compound & space group & case & functional & remark & result & experiment \\
\hline
MgGeO$_{3}$ & R32, no. 155 & - & LDA & - & bulk modulus 198 GPa & MgGeO3 (ilmenite, R-3): bulk modulus 187 GPa (powder, isothermal, K' assumed 4, cubic anvil press XRD) \\
LiSnN & P6$_{3}$mc, no. 186 & - & LDA & - & calculated direct gap E$_{g}$,dir 1.819 eV & - \\
Mg6LaSc & P4/mmm & - & r²SCAN & - & ΔE$_{f}$ -0.08 eV per atom & - \\
ZrScRh10 & C2/m & -2.25% uniaxial strain along [100], other dimensions held & GGA-PBEsol & without LO-TO splitting & maximum zone-center phonon frequency (no LO-TO splitting) 267 cm^-1 & - \\
ordered In$_{0.25}$Ga$_{0.75}$P$_{0.5}$As$_{0.5}$ & R3m, no. 160 & - & HSE & - & calculated direct gap E$_{g}$,dir 0.966 eV & - \\
SrBi$_{2}$O$_{4}$ & R$\bar{3}$m, no. 166 & +4.5% strain applied along the [11$\bar{2}$0] axis & PBEsol+D3(BJ) & - & strain energy E$_{s}$ 4.122 meV per atom; uniaxial stress (+ tensile, − compressive) 1.540 GPa & - \\
hcp Cd & P63/mmc & -0.75% uniaxial strain along [11-20] & r²SCAN & doubtful: two programs disagree under PBEsol & orientation-averaged ρλ product 12.85 10⁻¹⁶ Ω m² & - \\
MgSc$_{3}$Co$_{2}$ & P4/mmm, no. 123 & - & PBEsol+SOC & - & magnetic moment 0.15 Bohr magnetons per atom & - \\
CdSn$_{3}$O$_{4}$ & Amm2, no. 38 & biaxially strained by +1% in the (001) plane & rVV10 & without LO-TO splitting & maximum zone-center phonon frequency (no LO-TO splitting) 452 cm^-1 & - \\
ordered Cd$_{0.2}$Hg$_{0.4}$Zn$_{0.4}$Se & I$\bar{4}$m2, no. 119 & biaxially strained by -1% in the (001) plane & GGA-PBEsol & - & strain energy E$_{s}$ 0.858 meV per atom; mean biaxial stress (tension positive) -0.535 GPa & - \\
AuC$_{2}$N$_{3}$ & Cmcm, no. 63 & biaxially strained by +1.2% in the (001) plane & HSE06+D3 & - & calculated energy gap 3.73 eV & - \\
NaIn$_{2}$GaF$_{6}$ & Fm$\bar{3}$m, no. 225 & - & LDA & - & electron band mass 0.43 m0 & - \\
RhNaCs$_2$F$_6$ & Fm-3m, No. 225 & +4.5% (001) biaxial strain, out-of-plane dimension fixed & GGA-PBEsol & without LO-TO splitting & maximum zone-center phonon frequency (no LO-TO splitting) 489 cm^-1 & - \\
wurtzite AlSb & - & biaxially strained by -0.75% in the (0001) plane & GGA-PBEsol & - & strain energy E$_{s}$ 1.262 meV per atom; mean biaxial stress (tension positive) -0.923 GPa & - \\
LaAgMo2O8 & I-4 & +3% biaxial strain in the (001) plane, other dimensions held & r²SCAN & - & static dielectric constant ε$_{0}$ 15.9 & - \\
Cs$_{2}$TiSe$_{3}$ & Cmcm, no. 63 & - & LDA & doubtful: it includes the strain energy of another functional's geometry & ΔE$_{f}$ -1.29 eV per atom & - \\
V$_{2}$Al & Cmcm, no. 63 & biaxially strained by +3% in the (010) plane & AM05 & - & calculated energy gap 0.00 eV & - \\
K2NiF4-type Rb2ZnF4 & I4/mmm & - & HSE & - & ΔE$_{f}$ -2.72 eV per atom & - \\
Y$_{2}$RuNi & P4/mmm, no. 123 & - & GGA-PBEsol & - & C$_{33}$ 177.2 GPa; C$_{44}$ 39.24 GPa; ħω_p (directional average) 3.311 eV; unscreened plasma energy in the basal plane 2.850 eV; c-axis unscreened plasma energy 4.080 eV; orientation-averaged ρλ product 21.84 10⁻¹⁶ Ω m² & - \\
rhombohedral S & R-3 & - & LDA & without LO-TO splitting & maximum zone-center phonon frequency (no LO-TO splitting) 439 cm^-1 & highest zone-centre phonon 471 cm⁻¹ (183 K, Raman) \\
Sn2Ge5Si & P3m1 & -3% uniaxial strain along [0001] & r²SCAN & - & strain energy E$_{s}$ 9.610 meV per atom; uniaxial stress (+ tensile, − compressive) -4.060 GPa & - \\
NaBC & P6$_{3}$/mmc, no. 194 & - & PET-MAD-S 1.6 (machine-learned potential) & - & mean atomic volume 9.4 Å³/atom & - \\
CsBiSe$_{2}$ & R3m, no. 160 & - & GGA-PBEsol & - & mean atomic volume 33.1 Å³/atom & - \\
Sn4AsI2Br3 & C2/m & - & HSE & - & calculated energy gap 0.80 eV & - \\
MgCu$_{2}$GeTe$_{4}$ & I$\bar{4}$2m, no. 121 & - & HISS & - & calculated energy gap 1.33 eV & - \\
CaAl2B2O7 & R32 & at 2 GPa & HISS & - & mean atomic volume 12.8 Å³/atom & - \\
YScO$_{4}$ & Cm, no. 8 & - & r²SCAN & - & static dielectric constant ε$_{0}$ 12.8 & - \\
Sc$_{2}$TiRu$_{3}$Si$_{3}$ & Amm2, no. 38 & - & PBEsol+DMFT & - & maximum long-time d-shell magnetic moment in the paramagnetic phase 0.116 μB; largest instantaneous d-shell magnetic moment 1.589 μB; quasiparticle mass renormalisation 1.163 & - \\
BP & P63/mmc & at 2 GPa & HSE & - & DOS near E$_{F}$ (about ±0.2 eV) 0.199 states/eV per atom; mean Fermi velocity ⟨v$_{F}$⟩ 12.11 10⁵ m/s & - \\
Co$_{2}$In$_{2}$Ge & P$\bar{3}$m1, no. 164 & - & HSE & - & C$_{33}$ 163.6 GPa; C$_{44}$ 85.54 GPa; polycrystalline Poisson's ratio ν (Hill average) 0.304; polycrystalline longitudinal elastic wave velocity v$_{l}$ 4.866 km s⁻¹; polycrystalline transverse sound velocity 2.582 km s⁻¹; θ$_{D}$ from the mean sound velocity 343.3 K & - \\
ordered In$_{0.2}$Al$_{0.8}$P$_{0.2}$Sb$_{0.8}$ & I$\bar{4}$, no. 82 & - & optB86b-vdW & doubtful & electron band mass 0.09 m0 & - \\
La$_{6}$MnZnN$_{2}$ & I4/mmm, no. 139 & +2.4% biaxial strain parallel to (110), zero out-of-plane strain & r²SCAN & doubtful & strain energy E$_{s}$ 9.805 meV per atom; mean biaxial stress (tension positive) 2.463 GPa & - \\